Experimentally, ZrP (Fm-3m) at ambient pressure has a volume of 18.30 Å³/atom (diffraction). Within optB88-vdW, rock-salt zirconium monophosphide (under 5 GPa) is found to have an average volume per atom of 18.1 A^3/atom. Li4BaN2 (I4_1/amd, #141) (under biaxial strain of -0.5% in the (110) plane) was studied in PET-OMat-S (machine-learned potential), where its average volume per atom equals 15.1 A^3/atom. Within MACE-MPA-0 (machine-learned potential), TiOHCl (Pmm2, #25) is found to have an average volume per atom of 12.8 A^3/atom. Within DFT (PBEsol), Mn2Pd3Ag3 (I4mm, #107) (+1.5% [001] uniaxial strain) is found to have a magnetization M of 1.10 μB/atom.